Simulation summary

Compound, Space group, System, Theory, Result, experimental value
PtSnSe4, -, 2D form, DFT (PBE), a-axis lattice constant 3.809 Å; unit-cell parameter b 6.581 Å; average nearest-neighbor distance 2.570 Å; thickness d from the bottommost to the topmost atom 3.018 Å; mean Se–neighbor distance (3 nearest neighbors) 2.634 Å, -
HgCdTe2, P-4m2, "aluminum-for-mercury substitution, on 1 of 8 sublattice sites", DFT (PBE), a-axis lattice constant 4.696 Å; lattice constant c 6.613 Å; mean distance between the dopant and its 4 nearest neighbours 2.692 Å; relative variation of the volume per atom -0.413 %, -
CrTaSe4, Pmn21, -, rev-vdW-DF2, a-axis lattice constant 3.501 Å; unit-cell parameter b 5.991 Å; lattice constant c 12.45 Å; theoretical density 6.982 g/cc; average nearest-neighbor distance 2.516 Å; mean Ta–neighbor distance (6 nearest neighbors) 2.587 Å, -
hexagonal GaTe, -, -, PBE+D3(BJ), a-axis lattice constant 4.072 Å; lattice constant c 16.69 Å; theoretical density 5.470 g/cc; average nearest-neighbor distance 2.563 Å; average spacing between neighboring layers 8.344 Å, "a = 4.06, c = 16.96 Å (GaS type); GaTe (monoclinic, C2/m): density = 5.44 g/cm³"
TlTaS3, Pnma, -, DFT (r2SCAN), a-axis lattice constant 9.322 Å; unit-cell parameter b 3.524 Å; lattice constant c 14.46 Å; theoretical density 6.731 g/cc; average nearest-neighbor distance 2.511 Å; minimum nearest-neighbour distance 2.241 Å, "a = 9.228, b = 3.503, c = 14.209 Å (diffraction, on the paper's own axes)"
AlGaSb2, P-4m2, -, DFT (PBEsol), a-axis lattice constant 4.343 Å; lattice constant c 6.139 Å; theoretical density 4.880 g/cc; average nearest-neighbor distance 2.656 Å; mean Sb–neighbor distance (4 nearest neighbors) 2.659 Å, -
WSiC2, P63mc, -, DFT (LDA), a-axis lattice constant 3.068 Å; lattice constant c 11.11 Å, -
SnSi5C6, P3m1, -, DFT (PBEsol), a-axis lattice constant 3.163 Å; lattice constant c 15.59 Å, -
Si3CGe2, Imm2, "gallium-for-silicon substitution (next to 2 C), (001) biaxial strain ε∥ = +1.6% (ordered-cell indexing), 16.7% Ga", DFT (PBEsol), a-axis lattice constant 3.657 Å; unit-cell parameter b 11.12 Å; lattice constant c 5.196 Å; mean distance between the dopant and its 2 nearest neighbours 2.234 Å; relative variation of the volume per atom 1.993 %, -
MoW3S7Te, Cm, -, r2SCAN+D3(BJ), a-axis lattice constant 12.92 Å; unit-cell parameter b 3.218 Å; lattice constant c 11.09 Å; theoretical density 7.258 g/cc; average nearest-neighbor distance 2.424 Å; β (conventional cell) 97.34 degrees, -
Cr3Ga, Pm-3n, -, DFT (PBEsol), a-axis lattice constant 4.545 Å, a = 4.645 Å (Cr3Si type)
cubic perovskite CdCsBr3, -, -, DFT (r2SCAN), a-axis lattice constant 5.545 Å, a = 5.33 Å (diffraction)
fluorite CeO2, -, "neodymium-for-cerium substitution, on 1 of 8 sublattice sites", DFT (PBE), a-axis lattice constant 5.462 Å; mean distance between the dopant and its 8 nearest neighbours 2.370 Å; relative variation of the volume per atom -0.099 %, -
zincite (ZnO), -, -, DFT (PBEsol), a-axis lattice constant 3.231 Å; lattice constant c 5.216 Å, "a = 3.249, c = 5.206 Å"
Au5Pd5La2, P-3m1, "yttrium-for-lanthanum substitution, on 1 of 6 sublattice sites", DFT (PBE), a-axis lattice constant 5.486 Å; lattice constant c 9.221 Å; mean distance between the dopant and its 19 nearest neighbours 3.473 Å; relative variation of the volume per atom -0.780 %, -
Zr2MoWO10, Cm, "N substituting for O (site 7 of 8), 5% N", DFT (PBEsol), a-axis lattice constant 7.775 Å; unit-cell parameter b 7.560 Å; lattice constant c 7.158 Å; average distance from the impurity site to its closest neighbour 1.827 Å; relative variation of the volume per atom 0.679 %, -
rock-salt SnTe, Fm-3m, -, DFT (PBEsol), a-axis lattice constant 6.292 Å; theoretical density 6.569 g/cc; average nearest-neighbor distance 3.146 Å; mean Sn–neighbor distance (6 nearest neighbors) 3.146 Å, "a = 6.29 Å (β, cubic), density = 6.45 g/cm³ (cubic)"
Al3PAs2, P3m1, -, DFT (PBEsol), a-axis lattice constant 3.967 Å; lattice constant c 9.719 Å, -
MoWS2Se2, P-6m2, biaxially strained by -1.5% in the ordered crystal's own (0001) plane, PBE+D3(BJ), a-axis lattice constant 3.163 Å; lattice constant c 12.52 Å, -
IrTiO4, Cmmm, -, DFT (PBEsol), a-axis lattice constant 6.404 Å; unit-cell parameter b 6.441 Å; lattice constant c 3.058 Å; theoretical density 8.006 g/cc; average nearest-neighbor distance 1.968 Å; minimum nearest-neighbour distance 1.966 Å, -
CuAu-ordered GaAlAs2, -, "cadmium-for-aluminum substitution, on 1 of 8 sublattice sites", DFT (r2SCAN), a-axis lattice constant 4.034 Å; lattice constant c 5.704 Å; mean distance between the dopant and its 4 nearest neighbours 2.589 Å; relative variation of the volume per atom 1.199 %, -
InTaPI, P3m1, -, rev-vdW-DF2, a-axis lattice constant 3.500 Å; lattice constant c 9.839 Å; theoretical density 7.216 g/cc; average nearest-neighbor distance 2.617 Å; average spacing between neighboring layers 9.839 Å, -
HgMg3S3Se, Pm, -, DFT (PBEsol), a-axis lattice constant 6.625 Å; unit-cell parameter b 4.107 Å; lattice constant c 7.071 Å, -
cubic Ti2C, -, -, DFT (PBE), a-axis lattice constant 8.634 Å; theoretical density 4.448 g/cc; average nearest-neighbor distance 2.108 Å; minimum nearest-neighbour distance 2.108 Å, "a = 8.6 Å (ordered carbon vacancies, 33 at.% C)"
NbSiC2, P3m1, -, DFT (PBEsol), a-axis lattice constant 3.207 Å; lattice constant c 16.35 Å, -
ZnMgO2, P3m1, "nickel-for-zinc substitution, on 1 of 9 sublattice sites", DFT (PBEsol), a-axis lattice constant 3.273 Å; lattice constant c 5.097 Å; mean distance between the dopant and its 4 nearest neighbours 1.965 Å; relative variation of the volume per atom -0.272 %, -
GaAl3In4Se12, R3, -, DFT (PBE), a-axis lattice constant 6.757 Å; lattice constant c 36.22 Å, -
SnPbO2, P21/m, -, rev-vdW-DF2, a-axis lattice constant 6.192 Å; unit-cell parameter b 4.077 Å; lattice constant c 6.319 Å; theoretical density 7.740 g/cc; average nearest-neighbor distance 2.211 Å; β (conventional cell) 105.7 degrees, -
BiSb3STe5, R3m, -, PBE+D3(BJ), a-axis lattice constant 4.236 Å; lattice constant c 58.54 Å, -
HgZnSeTe, R3m, "Ga substituting for Zn, 1 in 7", DFT (PBE), a-axis lattice constant 4.412 Å; lattice constant c 21.68 Å; mean distance between the dopant and its 4 nearest neighbours 2.748 Å; relative variation of the volume per atom 1.347 %, -
BaPbGe2O6, P4/mmm, "Al substituting for Ge, 12.5% Al", DFT (PBEsol), a-axis lattice constant 5.475 Å; lattice constant c 3.883 Å; mean distance between the dopant and its 6 nearest neighbours 1.967 Å; relative variation of the volume per atom -0.416 %, -
TlLuPI, -, 2D form, DFT (PBEsol), a-axis lattice constant 4.012 Å; thickness d from the bottommost to the topmost atom 5.135 Å, -